Computed values

Task: estimate the r2SCAN result for MoNi2 (Cmcm).
Answer: density of states N(E) averaged over approximately EF ± 0.2 eV 0.794 states/eV per atom

Q: What does LDA give for CaCoMnGe2 (I-4m2) (+1.5% biaxial strain parallel to (001), zero out-of-plane strain)?
A: The net magnetic moment μ is 0.42 Bohr magnetons per atom.

Task: estimate the PBEsol result for HfPtSi (F-43m).
Answer: formation energy from the elements -1.04 eV atom⁻¹

Task: estimate the PBEsol result for Co2PdPt5 (I4/mmm) (+2.4% uniaxial strain along [001], other dimensions held).
Answer: minimum optical phonon frequency ω_min at the Γ point (imaginary modes negative) 55.50 cm^-1

Q: What does rVV10 give for GeH4 (C2/c) (at a pressure of 8 GPa)?
A: The mean atomic volume is 8.5 Å³ per atom.

Task: estimate the TASK result for RbLiHgSe2 (I-4m2).
Answer: hole effective mass (harmonic mean over directions) 0.591 m_0

Q: What does PBEsol give for Rb2Cd2F4BrCl (I4mm)?
A: The computed smallest direct gap is 3.022 eV.

Q: What does PBEsol give for MgCd3Se4 (P-43m)?
A: The mean atomic volume is 27.7 Å³ per atom.

Q: What does PET-OMAD-S (machine-learned potential) give for Sn3NO4F3 (R3) (remark: without LO-TO splitting)?
A: The highest optical phonon frequency at Γ is 1319 cm^-1.

Q: What does DD-RSH-CAM give for 2H-SnS2 (P-3m1) (+2.4% uniaxial strain along [11-20], other dimensions held)?
A: The computed smallest direct gap is 2.826 eV.
Measurements on unstrained SnS2 (P-3m1) find a smallest direct gap of 2.88 eV (optical measurement).

Q: What does HSE06 give for NaAgHgGeSSe3 (P1) (-1% biaxial strain in the (010) plane)?
A: The mean atomic volume is 26.6 Å³ per atom.

Task: estimate the PBEsol+D3 result for ZnAlAsO (Pca2_1).
Answer: hole effective mass (harmonic mean over directions) 0.621 m_0